| compound | symmetry | system | theory | remark | result | experiment |
|---|---|---|---|---|---|---|
| Ca2PCl | #166 | - | r²SCAN+rVV10 | - | LTC in the direction of easiest heat flow at 300 K from the phonon Boltzmann equation at the r2SCAN level 3.22 W/(m·K) | - |
| In3GaP4 | #215 | - | DFT (r2SCAN) | - | LTC in the direction of easiest heat flow at 300 K from the phonon Boltzmann equation at the r2SCAN level 49.12 W/(m·K) | - |
| Ba3Ti2O7 | #42 | - | DFT (r2SCAN) | - | LTC in the direction of easiest heat flow at 300 K from the phonon Boltzmann equation at the r2SCAN level 5.05 W/(m·K) | - |
| MgSiAsP | #24 | - | DFT (r2SCAN) | - | LTC in the direction of easiest heat flow at 300 K from the phonon Boltzmann equation at the r2SCAN level 19.11 W/(m·K) | - |
| CuGaGeTe4 | #82 | - | DFT (r2SCAN) | - | LTC in the direction of easiest heat flow at 300 K from the phonon Boltzmann equation at the r2SCAN level 4.96 W/(m·K) | - |
| Al2BiSb | I-42d | - | r²SCAN+rVV10 | - | LTC in the direction of easiest heat flow at 300 K from the phonon Boltzmann equation at the r2SCAN level 19.09 W/(m·K) | - |
| MgZn2Se3 | #36 | temperature: 300 | DFT (r2SCAN) | - | LTC in the direction of easiest heat flow at 300 K from the phonon Boltzmann equation at the r2SCAN level 12.80 W/(m·K); isotropic average of the lattice thermal conductivity tensor at 300 K without isotopic disorder (phonon Boltzmann equation, r2SCAN meta-GGA) 12.31 W/(m·K); r2SCAN BTE 4ph share of heat-carrying phonon scattering at T = 300 K 15.3 %; phonon mean free path at 50% cumulative lattice thermal conductivity at 300 K (BTE, r2SCAN) 161.7 nm; phononic thermal conductivity κph parallel to the crystallographic a axis at 300 K from the BTE at the r2SCAN level 10.99 W/(m·K); lattice thermal cond. κ_latt ∥ b (T = 300 K, r2SCAN, Boltzmann eq.) 11.72 W/(m·K) | MgZn2Se3 (alloy, P63mc): thermal conductivity 2.287 W/(m K) (295 K, photopyroelectric calorimetry) |
| CdZn3Te4 | #215 | - | r²SCAN+rVV10 | - | LTC in the direction of easiest heat flow at 300 K from the phonon Boltzmann equation at the r2SCAN level 7.75 W/(m·K) | - |
| SrZnF4 | #88 | - | DFT (r2SCAN) | - | LTC in the direction of easiest heat flow at 300 K from the phonon Boltzmann equation at the r2SCAN level 1.96 W/(m·K) | - |
| chalcopyrite CuGaS2 | #122 | - | r²SCAN+rVV10 | - | LTC in the direction of easiest heat flow at 300 K from the phonon Boltzmann equation at the r2SCAN level 13.53 W/(m·K); gain in phonon thermal conductivity at 300 K on removing isotope scattering (r2SCAN with a dispersion correction) 0.76 % | - |
| AgZn2AlTe4 | I-4 | temperature: 300 | DFT (r2SCAN) | - | LTC in the direction of easiest heat flow at 300 K from the phonon Boltzmann equation at the r2SCAN level 4.44 W/(m·K); isotropic average of the lattice thermal conductivity tensor at 300 K without isotopic disorder (phonon Boltzmann equation, r2SCAN meta-GGA) 4.37 W/(m·K); r2SCAN BTE 4ph share of heat-carrying phonon scattering at T = 300 K 20.3 %; phonon mean free path at 50% cumulative lattice thermal conductivity at 300 K (BTE, r2SCAN) 173.7 nm; phononic thermal conductivity κph parallel to the crystallographic a axis at 300 K from the BTE at the r2SCAN level 4.44 W/(m·K); lattice thermal cond. κ_latt ∥ b (T = 300 K, r2SCAN, Boltzmann eq.) 4.44 W/(m·K) | - |
| MoZn3 | #221 | temperature: 300 | DFT (r2SCAN) | without scattering by electrons; metallic, and in good metals electrons carry most of the heat; the lattice part leaves out scattering by electrons, so may be too high | LTC in the direction of easiest heat flow at 300 K from the phonon Boltzmann equation at the r2SCAN level 15.78 W/(m·K); isotropic average of the lattice thermal conductivity tensor at 300 K without isotopic disorder (phonon Boltzmann equation, r2SCAN meta-GGA) 18.98 W/(m·K); phononic thermal conductivity κph parallel to the crystallographic a axis at 300 K from the BTE at the r2SCAN level 15.78 W/(m·K); lattice thermal cond. κ_latt ∥ b (T = 300 K, r2SCAN, Boltzmann eq.) 15.78 W/(m·K); lattice thermal conductivity along [001] at 300 K obtained by solving the BTE with r2SCAN force constants 15.78 W/(m·K) | - |
| AlAs | - | - | DFT (r2SCAN) | - | LTC in the direction of easiest heat flow at 300 K from the phonon Boltzmann equation at the r2SCAN level 101.92 W/(m·K); r2SCAN isotope effect P = (κ_pure − κ_nat)/κ_nat on the lattice thermal conductivity at 300 K 0 % | - |
| CaSb2Te4 | #166 | - | r²SCAN+rVV10 | - | LTC in the direction of easiest heat flow at 300 K from the phonon Boltzmann equation at the r2SCAN level 2.69 W/(m·K) | - |
| MgPt3O6 | #65 | - | DFT (r2SCAN) | - | LTC in the direction of easiest heat flow at 300 K from the phonon Boltzmann equation at the r2SCAN level 38.53 W/(m·K) | - |
| YHS | P-6m2 | - | DFT (r2SCAN) | - | LTC in the direction of easiest heat flow at 300 K from the phonon Boltzmann equation at the r2SCAN level 31.08 W/(m·K) | - |